At the DFT (PBEsol) level, a (010)-oriented brookite TiO$_{2}$ surface (13.8 Å thick) shows an electron affinity of 5.48 eV. Experimentally, TiO2 (rutile, P42/mnm) has an electron affinity of 3.9 eV (approximate). At the BLYP level, TaVWSi$_{6}$ in I4mm, no. 107 shows a computed band gap of 0.00 eV. According to DFT (PBE), the point defect Va$_\text{Si}^{0}$ (site 1 of 5) in SnSi$_{5}$C$_{6}$ in P3m1, no. 156 (simulation box of 36 atoms) (remark: doubtful: the moment doesn't fit the electron count, so bands are partly filled on this k-mesh) has a net spin moment of the cell of 0.719 μB and a largest spin moment on one atom of 0.196 μB. According to DFT (PBE), the point defect Cu$_\text{Mn}$ in KMn$_{2}$As$_{2}$ in I4/mmm, no. 139 (site fraction 1/10) has a density of states within about 0.4 eV of the Fermi level of 0.564 states/eV per atom, a spin polarisation near the Fermi level of 11.05 %, a net spin moment of the cell of 2.338 μB and a largest spin moment on one atom of 3.147 μB. According to DFT (PBEsol), the point defect C$_\text{N}$ (next to 3 Al and 3 Sc) in Sc$_{2}$AlN$_{3}$ in P$\bar{3}$m1, no. 164 (site fraction 1/12) (remark: doubtful) has a net spin moment of the cell of 0.206 μB and a largest spin moment on one atom of 0.048 μB. At the DFT (r2SCAN) level, a (11$\bar{2}$0)-oriented NaCu$_{4}$Sb$_{2}$ surface in R$\bar{3}$m, no. 166 (8.6 Å thick) (remark: doubtful: it includes the strain energy of another functional's geometry) shows a surface energy of 0.72 J/m². At the DFT (r2SCAN) level, Rh3Si2 in P-3m1 shows a density of states within about 0.4 eV of the Fermi level of 0.219 states/eV per atom. According to HSE06@PBE, alpha-Ga$_{2}$O$_{3}$ in R$\bar{3}$c, no. 167 has a computed band gap of 4.40 eV. When it is measured, the band gap is 5.1 eV (α, corundum). At the RPBE level, the point defect Te$_\text{Cl}$ in a sheet of PbCl$_{2}$ (4.17% Te-doped) shows a net spin moment of the cell of 1 μB and a largest spin moment on one atom of 0.631 μB. According to MACE-MPA-0 (machine-learned potential), CdZnO$_{2}$ in P4/mmm, no. 123 has an energy of formation of -1.20 eV per atom. At the DFT (PBE) level, Sn$_{2}$PbCdZnSe$_{5}$ in Cm, no. 8 shows a computed band gap of 0.23 eV. At the DFT (PBEsol) level, Pt$_{2}$GeSi in Pmma, no. 51 shows a density of states within about 0.2 eV of the Fermi level of 0.169 states/eV per atom. According to MACE-MPA-0 (machine-learned potential), KIn$_{2}$Ga in F$\bar{4}$3m, no. 216 has a shear modulus (Hill average) of 2.82 GPa, a Young's modulus (Hill average) of 8.13 GPa, a highest zone-centre vibration of the computed cell of 153.3 cm⁻¹ and a Poisson's ratio (Hill average) of 0.439. According to PET-OMAD-S (machine-learned potential), Al$_{2}$Ga$_{2}$PAs$_{3}$ in Amm2, no. 38 has an energy of mixing from Ga4PAs3 and Al4PAs3 in the Amm2 structure of 4.314 meV/atom. At the DFT (PBEsol) level, the point defect Ni$_\text{Co}$ (6-fold site) in Co$_{3}$O$_{4}$ in I4$_{1}$/amd, no. 141 (site fraction 1/12) shows a largest spin moment on one atom of 2.284 μB. According to DFT (LDA), Sc2Pt3Si2 in Pbam has a density of states within about 0.4 eV of the Fermi level of 0.243 states/eV per atom. At the DFT (PBEsol) level, a (11$\bar{2}$0)-oriented ZnSiN$_{2}$ surface in P3m1, no. 156 (4.6 Å thick) shows an electron affinity of 4.47 eV. At the DFT (LDA) level, the point defect N$_\text{O}$ in ZnGa$_{2}$O$_{4}$ spinel (12.5% N-doped) shows a net spin moment of the cell of 1 μB and a largest spin moment on one atom of 0.218 μB. According to mBJ, Ti substituting for Ga in Ga2AlN3 in Immm (1 in 10) has a net spin moment of the cell of 1 μB and a largest spin moment on one atom of 0.841 μB. According to DFT (PBE), the (100) surface of Sc3In2N5 in C2/m (18.7 Å film) has a surface energy of 2.14 J/m². At the DFT (PBEsol) level, Co$_{2}$FeAl in Fm$\bar{3}$m, no. 225 shows a lattice constant a of 5.626 Å. When it is measured, a = 5.731 Å (polycrystal, XRD). According to DFT (PBE), GeSi$_{2}$N$_{4}$ in Cc, no. 9 has a lattice constant a of 6.578 Å, a lattice constant b of 9.393 Å and a lattice constant c of 5.722 Å. At the DFT (PBEsol) level, the point defect Va$_\text{P}^{0}$ (site 2 of 3) in In$_{5}$AlP$_{6}$ in P$\bar{4}$m2, no. 115 (simulation box of 24 atoms) shows a mean outward shift of the defect site's first shell of neighbours of -0.243 Å and a largest shift of a host atom of 0.255 Å. At the DFT (PBE) level, the point defect Ta$_\text{Hf}^{0}$ in HfTaC$_{2}$ in R$\bar{3}$m, no. 166 (supercell size: 32 atoms, reference: pure elements) shows a defect formation energy of 0.64 eV. According to DFT (r2SCAN), a (110)-oriented B11 TiAg surface (6.1 Å thick) has a work function of 4.07 eV. According to DFT (LDA), the (001) surface of rock-salt InP in Fm-3m (8.3 Å film) has a density of states within about 0.2 eV of the Fermi level of 0.614 states/eV per atom. According to DFT (PBEsol), a (100)-oriented InGa$_{2}$P$_{2}$As surface in Imm2, no. 44 (4.0 Å thick) has an ionization potential of 5.44 eV. At the DFT (PBE) level, Ga3NAs2 in Cm shows a density of states within about 0.4 eV of the Fermi level of 0.064 states/eV per atom. According to DFT (PBEsol), the point defect Ga$_\text{Al}$ in RuAl$_{2}$ in P4/mmm, no. 123 (site fraction 1/16) has a lattice constant a of 4.181 Å, a lattice constant c of 2.839 Å, a mean distance from the doped site to its 10 nearest neighbours of 2.762 Å and a change in volume per atom of -0.019 %. At the PET-MAD-S 1.6+D3(BJ) (machine-learned potential) level, the point defect Br$_\text{S}$ (site 3 of 4) in WMoS$_{4}$ in P$\bar{3}$m1, no. 164 (site fraction 1/32) shows a substitution energy of 1.10 eV. According to DFT (PBEsol), the point defect Zn$_\text{Al}$ (site 3 of 4) in AgAl in P3m1, no. 156 (6.25% Zn-doped) has a lattice constant a of 2.889 Å, a lattice constant c of 18.06 Å, a mean distance from the doped site to its 12 nearest neighbours of 2.856 Å and a change in volume per atom of -0.199 %. At the optB88-vdW level, a sheet of YNbSe4 in P2/m (1 layer) (remark: doubtful: it includes the strain energy of another functional's geometry) shows an energy of formation of -1.07 eV per atom.